Simulation summary

1. NiAg in P-6m2: WC (remark: doubtful) net magnetization 0.16 μ_B/atom
2. MoReS6 in P4/m: DFT-PBEsol cell volume per atom 20.2 Å3/atom
3. TiV3O8 in P2/m, at 5 GPa: DFT-PBEsol cell volume per atom 9.7 Å3/atom
4. hafnium niobium tungsten silicide HfNbW₂Si₄ in #25: DFT (r2SCAN) electronic density of states near the Fermi level (within about 0.2 eV) 0.397 states/eV per atom
5. FeCo₂Ni₄Ag intermetallic in #25: DFT-PBEsol mass density 9.529 g/cc, average nearest-neighbor distance 2.457 Å, unit-cell edge length a 3.568 Å, b-axis length 3.601 Å, unit-cell edge length c 7.004 Å, average distance from the Ag site to its 12 nearest neighbors 2.559 Å
6. beta-AlGaO₃ in #12, +2.4% biaxial strain in the (010) plane, other dimensions held: PET-MAD-S 1.6 (machine-learned potential) strain energy per atom 16.25 meV per atom, average in-plane normal stress (+ tensile, − compressive) 10.48 GPa
7. Pb3ZrTi2O9 in Pmm2: MACE-MPA-0 (machine-learned potential) (remark: doubtful: it relaxed to a cell whose proportions differ from the given one's by over 8%) cell volume per atom 14.8 Å3/atom
8. SmSbTe in #129, +1.5% shear strain between [110] and [001]: DFT-PBEsol average nearest-neighbor distance 3.099 Å, shortest center-to-vertex distance in the Te coordination polyhedron 3.132 Å, longest center-to-vertex distance in the Te coordination polyhedron 3.241 Å
9. cubic BaTiO3 in Pm-3m: DFT-PBEsol cell volume per atom 12.6 Å3/atom; vs experimental value: volume 12.89 Å³/atom (diffraction)
10. CaTiO3 in P4mm: DFT-PBE (remark: without LO-TO splitting) highest-frequency Γ mode without LO–TO splitting 715 cm⁻¹
11. OsBC in #187: DFT-PBE cell volume per atom 9.4 Å3/atom
12. matlockite (PbFCl) in P4/nmm: GLLB-SC calculated band gap 5.83 eV; vs experimental value: band gap 5.2 eV (single crystal, reflection spectroscopy)